MoGeSi (110) in No. 123, 6.9 Å thick by r2SCAN meta-GGA -> WF 4.25 eV
Ti$_{3}$Ge in No. 223, antimony on the germanium site, 1 of 8 replaced by HSE06 hybrid DFT -> substitution energy E$_{sub}$ -0.03 eV
Pb$_{2}$Cd$_{2}$SnSe$_{5}$ in No. 166 by HSE06 hybrid DFT -> unit cell dimension a 4.217 angstrom, lattice parameter c 51.28 angstrom, mass density 7.270 g cm⁻³, mean NN distance 2.942 angstrom, min. internuclear distance 2.873 angstrom
Ga$_{3}$AlP$_{2}$Sb$_{2}$ in No. 5, germanium on the phosphorus site, 1 of 8 replaced by r2SCAN-L (remark: doubtful: it includes the strain energy of another functional's geometry) -> substitution energy E$_{sub}$ 1.35 eV
LiSr$_{4}$TaNb$_{2}$O$_{12}$ in No. 139 by r2SCAN meta-GGA -> mean atomic volume 13.0 A^3/atom
NiAl$_{6}$ in No. 148 by DFT-LDA -> average DOS within approximately ±0.4 eV of the Fermi level 0.367 states/eV per atom
Ba$_{2}$Mg$_{6}$Ga$_{3}$ in No. 157, neutral gallium monovacancy, 33-atom host supercell, chemical potentials taken from the elemental phases by r2SCAN meta-GGA (remark: doubtful: it includes the strain energy of another functional's geometry) -> formation energy 0.86 eV
strontium hexaboride (110) in No. 221, 5.9 Å thick by GGA-PBEsol -> calculated bandgap energy 0.00 eV [lab value: bulk SrB6 (cubic hexaboride (CaB6 type), Pm-3m): band gap 1.0 eV (20 K, ARPES)]
SrPbCuO$_{2}$F$_{2}$ in No. 63 by HSE06 hybrid DFT -> calculated bandgap energy 0.00 eV
CrRh$_{2}$ (101) in No. 139, 12.9 Å thick by r2SCAN meta-GGA -> calculated bandgap energy 0.00 eV
FrSnAs in P63mc by r2SCAN+rVV10+SOC -> direction-averaged hole mass m$_{h}$ (harmonic mean) 0.152 m_0
Zr$_{6}$MnIn$_{2}$ in No. 189, neutral zirconium self-interstitial, 27-atom host supercell, chemical potentials taken from the elemental phases by HSE06 hybrid DFT (remark: doubtful: it includes the strain energy of another functional's geometry) -> formation energy 3.09 eV